Computed values

We ran DFT-PBE on CaSnZr2O6 (P4/mmm) (under 4 GPa) and found that its volume per atom is 14.1 A^3/atom. We ran MS2 on cubic antiperovskite Ca3GeO (Pm-3m) and found that its volume per atom is 21.0 A^3/atom. Experiment gives it a volume of 21.14 Å³/atom (diffraction).